DFT-PBEsol predicts that Ge substituting for Si (site 1 of 2) in MgCdSi2P4 (I-4) (1 in 8) has a substitutional energy of 0.48 eV.
DFT-PBEsol gives the C_N (q = 0) defect (site 4 of 5) in Hf5TiCN5 (Pm) (24-atom supercell, referenced to the pure elements) an E_f of 1.50 eV.
PET-OMAD-S (machine-learned potential) predicts that the (001) surface of Zr2Nb2C3 (C2/m) (16.0 Å film) has a surface energy per unit area of 2.11 J/m2.
TASK gives the Se_O defect (site 3 of 3) in barium lanthanum ruthenium oxide (Ba2LaRuO6) (P-1) (1 of 24 replaced) (remark: not the ground state) a net spin magnetic moment per cell of 11.97 Bohr magnetons and a maximum local spin moment of 2.185 Bohr magnetons.
DFT-PBEsol gives a (110) film of AgBSe2 (about 8 Å thick (on the ordered crystal's own axes), with Te for the outermost Se) a conduction band minimum below the vacuum level of 3.86 eV.
DFT-r2SCAN predicts that the (11-20) face of vanadium gold aluminum carbide (V4AuAlC2) (P-6m2) (t_film = 5.8 Å) has a theoretical band gap of 0.00 eV.
Experiment gives bulk MnCu2Al (Heusler, Fm-3m) a band gap of 0 eV (metallic, no gap). TM gives the (110) surface of MnCu2Al Heusler alloy (Fm-3m) (8.3 Å film) a theoretical band gap of 0.00 eV.
DFT-r2SCAN predicts that the (11-20) surface of SrPtZn (P63/mmc) (8.7 Å film) has a WF of 3.16 eV.
In experiments on bulk Al2O3 (α (corundum), R-3c), the band gap is 9.0 eV (approximate value). DFT-HSE06 gives the (10-10) surface of Al2O3 (P63/mmc) (10.5 Å film) a theoretical band gap of 4.18 eV.
BLYP gives In3Te (P4/mmm) (remark: doubtful: it includes the strain energy of another functional's geometry) a formation energy per atom of -0.05 eV per atom.
SevenNet-l3i5 (machine-learned potential) predicts that CoNi5Ga2 intermetallic (I4/mmm) has a formation energy per atom of -0.27 eV per atom.
DFT (LDA) gives the (101) surface of Sc5In4Ga (P4/mmm) (9.4 Å film) a WF of 3.34 eV.
Measurements on UOs2 (Fd-3m) find a volume of 17.68 Å³/atom (diffraction). r2SCAN+rVV10 predicts that UOs2 intermetallic (P63/mmc) has an atomic volume of 17.2 Å³/atom.
DFT-r2SCAN predicts that a neutral Au vacancy in AuCu2SiS4 (I-42m) (32-atom cell) has an average nearest-neighbor outward relaxation at the defect site of -0.126 Å and a greatest distance moved by any host atom of 0.128 Å.
DFT-PBEsol predicts that YScAgCu intermetallic (F-43m) (remark: doubtful) has an average Fermi velocity of 3.996 10⁵ m/s.
N12 predicts that the (110) face of MnFe2PtNi2 intermetallic (P4mm) (t_film = 5.6 Å) (remark: not the ground state) has a WF of 4.39 eV.
PBEsol+U+SOC gives the (010) surface of ZnVO3 (Cmcm) (5.1 Å film) a maximum local spin moment of 1.063 Bohr magnetons and a magnitude of the largest atomic orbital magnetic moment of 0.009 Bohr magnetons.
r2SCAN+SOC gives Ta3Mo5C4N4 (Cm) a DOS within ~0.4 eV of E_F of 0.314 states/eV per atom.
DFT (LDA) predicts that MgRuGa intermetallic (I4mm) (remark: doubtful: it includes the strain energy of another functional's geometry) has a formation energy per atom of -0.22 eV per atom.
DFT-r2SCAN gives the V_Mo (q = 0) defect (site 2 of 5) in ordered W0.75Mo1.25N (Pmm2) (calculated in a cell of 24 atoms) an average nearest-neighbor outward relaxation at the defect site of -0.012 Å and a greatest distance moved by any host atom of 0.130 Å.
SOGGA predicts that a film with its surfaces parallel to the (100) planes of lanthanum palladium germanide (La2Pd2Ge) (around 11 Å in thickness, indices relative to the ordered structure's axes) has a DOS within ~0.2 eV of E_F of 0.534 states/eV per atom.
DFT-r2SCAN predicts that the (001) surface of Ag2SO3 (P21/c) (4.7 Å film) has a surface energy per unit area of 0.36 J/m2.
DFT-PBEsol predicts that the (110) face of Y5PdIn4 intermetallic (P4/mmm) (t_film = 9.9 Å) has a DOS within ~0.2 eV of E_F of 0.768 states/eV per atom.
DFT-PBEsol gives the Ga_W defect in nickel tungsten oxide (P2/c) (1 of 4 replaced) (remark: not the ground state) a net spin magnetic moment per cell of 5 Bohr magnetons and a maximum local spin moment of 1.331 Bohr magnetons.